Computed values

HSE03 gives a (111)-cut slab of lithium telluride (Li2Te) (about 11 Å thick) a computed electronic band gap of 3.4 eV.
PW91 predicts that the (11-20) surface of rhombohedral SnPbSTe (R3m, no. 160) (8.6 Å film) has a computed electronic band gap of 0.8 eV.
HSE06 gives a free-standing 2D crystal of trigonal copper(I) iodide (CuI) (P3m1, no. 156) (4 layers) a computed electronic band gap of 2.9 eV. In the lab, bulk CuI (zincblende, F-43m) shows a band gap of 3.1 eV.
PBE predicts that the (110) surface of tetragonal TaVC2 (P4/mmm, no. 123) (4.4 Å film) has a computed electronic band gap of 0.0 eV.
PW91 predicts that the (11-20) surface of CaZn2AsSb (P3m1) (8.5 Å film) has a computed electronic band gap of 0.8 eV.
HSE06@PBE gives the (11-20) surface of trigonal NaSbTe2 (P3m1, no. 156) (7.8 Å film) (remark: doubtful: the cells may differ in a second way, such as a distortion that only some of them made, so their differences needn't come from the stated change) a computed electronic band gap of 1.5 eV. Experimentally, bulk NaSbTe2 (alloy, Fm-3m) has a band gap of 0.47 eV.
PBE0@PBE gives orthorhombic BiSbSn2O7 (Imma, no. 74) a computed electronic band gap of 3.7 eV.
WC predicts that the (110) surface of gallium phosphide (GaP) (3.8 Å film) has a computed electronic band gap of 1.8 eV. In experiments on bulk GaP (F-43m), the band gap is 2.24 eV (300 K).
LDA gives sudburyite (palladium antimonide) (P6_3/mmc, no. 194) a computed electronic band gap of 0.0 eV. As measured, it has a band gap of 0 eV (B8_1, a metal, no gap).
PBE gives the (100) surface of orthorhombic ordered Sn0.5Ge0.5 (Pmm2, no. 25) (11.0 Å film, hydrogen-capped) a computed electronic band gap of 0.3 eV.
PBE predicts that SnGeSTe (R3m) has a computed electronic band gap of 0.2 eV.
r2SCANh gives In2AsP (P-4m2) a computed electronic band gap of 0.8 eV.
HSE06+D3(BJ)-ATM gives CdZn3S4 (Amm2) a computed electronic band gap of 3.1 eV. In experiments on Cd0.25Zn0.75S (alloy, P63mc), the band gap is 3.2 eV (film, optical absorption).
r²SCAN predicts that the (100) surface of monoclinic CoIrSi2 (P2_1, no. 4) (13.7 Å film) has a computed electronic band gap of 0.0 eV.
PBEsol predicts that a (010)-cut slab of Al2Ti (about 12 Å thick, with Ir for the outermost Al) has a computed electronic band gap of 0.0 eV.
HSE06@PBE gives Zn3Cd2S4Se (Cm) a computed electronic band gap of 2.4 eV.
HSE06 gives the (11-20) surface of rhombohedral indium sulfide (In2S3) (R-3, no. 148) (6.5 Å film) a computed electronic band gap of 2.8 eV. Experiment gives bulk In2S3 (I41/amd) a band gap of 2.1 eV.
rev-vdW-DF2 predicts that tetragonal Cu2HfSc (P4/mmm, no. 123) has a computed electronic band gap of 0.0 eV.
PBE+D3(BJ) gives monoclinic GaAl5Sb6 (Cm, no. 8) a computed electronic band gap of 1.0 eV.
PBE gives the (010) surface of orthorhombic Al2GaP3 (Imm2, no. 44) (11.7 Å film) a computed electronic band gap of 1.3 eV.
PBE gives orthorhombic Co2NbSbS2 (Pmn2_1, no. 31) (remark: doubtful: the gap is so narrow that the bands may be crossed or inverted) a computed electronic band gap of 0.1 eV.
AM05 predicts that orthorhombic Al2GaSc2N5 (Imm2, no. 44) has a computed electronic band gap of 2.5 eV.
PBE+D3(BJ) gives a sheet of In2SeS (P63mc) (2 layers) a computed electronic band gap of 1.2 eV.
HSE06 predicts that a sheet of Janus SnSSe (P3m1) (4 layers) has a computed electronic band gap of 1.2 eV. When SnSSe (alloy, P-3m1) is measured, the band gap is 1.59 eV (nanostructure, diffuse reflectance).
HSE06 gives monoclinic SnGeSi4 (Cm, no. 8) a computed electronic band gap of 0.9 eV.
GW (G₀W₀@PBE) predicts that aluminum nitride (AlN) has a computed electronic band gap of 5.8 eV. Experiment gives AlN (P63mc) a band gap of 6.2 eV (adamantine, 300 K).
GLLB-SC gives the (10-10) surface of wurtzite SiGe (P63mc) (16.9 Å film, hydrogen-capped) a computed electronic band gap of 1.1 eV. Experimentally, Si0.5Ge0.5 (alloy, amorphous) has an optical gap of 1.45 eV (film, hydrogenated a-Si,Ge:H, about 50 at.% Ge, glow discharge, Tauc plot).
HSE06@PBE predicts that monoclinic aluminum tantalate (AlTaO4) (C2/m, no. 12) has a computed electronic band gap of 6.0 eV.
PBEsol predicts that a (001) film of MgMnGe (about 13 Å thick, with Al for the outermost Mg) has a computed electronic band gap of 0.0 eV.
HSE06@PBE gives the (110) surface of alpha-LiFeO2-type lithium indium oxide (9.2 Å film) a computed electronic band gap of 3.0 eV. Measurements on bulk LiInO2 (tetragonal, I41/amd) find a band gap of 4.0 eV (powder, UV-vis diffuse reflectance).
PBE predicts that monoclinic BiSb3S6 (Cm, no. 8) has a computed electronic band gap of 0.4 eV.
GLLB-SC predicts that a free-standing 2D crystal of monoclinic ordered W0.5Mo0.5S2 (Cm, no. 8) (1 layer) has a computed electronic band gap of 2.4 eV. When W0.5Mo0.5S2 (alloy, P63/mmc) is measured, the band gap is 2.2 eV (1 layer, 300 K, scanning tunnelling spectroscopy).